Simulation summary

Calculations on hexagonal Al7Fe3Ge3 (space group P63/mmc, #194) with DFT-PBE yield a largest spin moment on one atom of 0.000 μB.
With DFT-PBE, we obtain for orthorhombic CoGe2Pt6Ta4 (space group Pbam, #55) a largest spin moment on one atom of 1.460 μB.
Calculations on monoclinic CdMnSe2 (space group Cm, #8) (uniaxial strain ∥ [001]: +2.25%, transverse dimensions constant) with PBE0 yield a largest spin moment on one atom of 4.356 μB.
With PBE+U, we obtain for ilmenite-type MnSnO3 (space group R-3) a largest spin moment on one atom of 4.620 μB.
With DFT-PBE, we obtain for tetragonal CeCu2Ge2 (space group I4/mmm, #139) (ε_biax = +1.5% in the (001) plane) a largest spin moment on one atom of 0.586 μB, an energy relative to the unstrained cell of 3.465 meV/atom and a mean in-plane stress, positive in tension of 2.020 GPa. Measurements on unstrained CeCu2Ge2 (I4/mmm) find an ordered moment of 0.77 μB (polycrystal, for Ce, 1.5 K, neutron powder diffraction).
Calculations on tetragonal CrMoN2 (space group P4/mmm, #123) with DFT-HSE06 (remark: doubtful) yield a largest spin moment on one atom of 2.759 μB.
Calculations on MnP-type iron(III) phosphide ((010) biaxial strain, ε_∥ = -3%, ε_⊥ = 0) with DFT-PBEsol yield a largest spin moment on one atom of 0.559 μB. Experimentally, unstrained FeP (MnP type, Pnma) has an ordered moment of 0.41 μB (for Fe, double helix).
With DFT-r2SCAN, we obtain for orthorhombic CrF6KNi (space group Imma, #74) a largest spin moment on one atom of 2.860 μB.